Simulation summary

formula; space group; system; theory; remark; result; measured
Ba2InAlO5; P63/mmc; -; r²SCAN; -; magnetic moment per atom 0.00 μB/atom; -
NaTaO3; R-3; -; HSE06; -; calculated electronic band gap 6.36 eV; NaTaO3 (perovskite, Pnma): band gap = 4.0 eV (powder, diffuse reflectance)
LaMgSbO; P4/nmm; -; HSE06; -; calculated minimum direct energy gap 1.56 eV; -
Cl2F2Te; P-3, trigonal; -; r2SCAN+D4; -; ΔHf -1.43 eV/atom; -
YCuSn; P63mc; -; r²SCAN; -; ΔHf -0.67 eV/atom; -
Be5Zr; P6/mmm, hexagonal; -; r²SCAN; -; "electrical resistivity due to phonon scattering at 300 K in the direction of highest conductivity, calculated with r²SCAN 30.42 μΩ-cm; r2SCAN electrical resistivity anisotropy ratio (max/min) 1.04; phonon-limited resistivity at 77 K from the Ziman formula (r2SCAN) 3.32 μΩ-cm; temperature coefficient of resistivity (TCR) due to electron-phonon scattering at 300 K, calculated with r2SCAN 0.44 % per K; τ_Drude(300 K) 12.2 fs; Drude plasma frequency calculated with r2SCAN 3.59 eV"; -
FeAsSe; P21/c; -; r²SCAN; -; "mass per unit volume 7.40 g/cm3; cohesive energy per atom 3.56 eV/atom"; density = 7.24 g/cm³ (arsenopyrite type, 298 K, X-ray density)
BeK2P2Zn; Pmmn, orthorhombic; -; HSE06; -; V/N 22.7 Å³ per atom; -
Ga2GeO5; C2/c, monoclinic; -; r²SCAN; -; conduction-band effective mass 0.27 m₀; -
lithium beryllium phosphate; Pnn2, orthorhombic; -; r2SCAN+rVV10; -; "mass per unit volume 2.37 g/cm3; cohesive energy per atom 5.61 eV/atom"; -
As2Ba2Cd; Cmc2_1, orthorhombic; -; r2SCAN+rVV10, averaged at 300 K; -; direction-averaged hole mass 0.47 m₀; -
CaNaSb; Pnma, orthorhombic; -; HSE06+D3; -; "calculated minimum direct energy gap 1.76 eV; mass per unit volume 3.78 g/cm3; decomposition energy (negative if stable) -43 meV per atom"; -
F11PSi2; Cm, monoclinic; -; r2SCAN+rVV10; -; "mass per unit volume 2.28 g/cm3; decomposition energy (negative if stable) 17 meV per atom; cohesive energy per atom 4.78 eV/atom"; -
CsO2Y; R-3m, rhombohedral; carriers: electrons; a model fitted to full electron-phonon transport (PBEsol, on bands fitted to HSE06's); -; optimized power factor S²σ for electron doping (directional mean, model calibrated on full matrix elements) 13 μW/(cm K²); -
Be2F4P2Sr3; I4/mmm, tetragonal; temperature: 300; Boltzmann equation in r2SCAN; -; average lattice thermal conductivity at 300 K from the Boltzmann transport equation with r2SCAN 7.26 W m-1 K-1; -
AlLi8N; P3m1, trigonal; wavelength: 800, thickness: 10; r²SCAN; -; "solar absorptance αs (flat surface) 10 %; daylight transmittance at a film thickness of 10 nm 75 %; reflectance contrast between polarisations at 800 nm 10 points"; -
potassium iodate; R3, rhombohedral; -; r²SCAN; -; "highest Γ-point phonon frequency without LO–TO splitting 797 1/cm; Raman efficiency of the most intense line between 700 and 1400 cm⁻¹ 1039.1 10⁻⁹ per cm and steradian; total Raman scattering efficiency in the 700–1400 cm⁻¹ range (excluding LO modes) 2279.9 10⁻⁹ per cm and steradian; area of the most intense Raman band in the 700–1400 cm⁻¹ range as a percentage of the full-spectrum area 33 %"; -
K2O8P2Zr; P-3, trigonal; -; r²SCAN; -; V/N 16.1 Å³ per atom; -
Ga2PtSe4; I4/m, tetragonal; -; r2SCAN+rVV10; without LO-TO splitting; highest phonon wavenumber at q = 0 (without LO–TO splitting) 291 1/cm; -
Pb2Pd; Fm-3m, cubic; -; r²SCAN; -; magnetic moment per atom 0.00 μB/atom; -
NiTa2S5; Cmcm; -; r2SCAN+rVV10; -; "mass per unit volume 6.12 g/cm3; decomposition energy (negative if stable) 1 meV per atom; cohesive energy per atom 5.69 eV/atom; DOS at the Fermi level 0.10 per eV per atom"; -
Heusler LiNi2Sn; -; -; r²SCAN; -; calculated electronic band gap 0.00 eV; -
NaCd2AlO4; I-42m; -; r²SCAN; -; ΔHf -1.97 eV/atom; -
B2Ir3Sm; P6/mmm, hexagonal; -; r²SCAN; -; ΔHf -0.74 eV/atom; -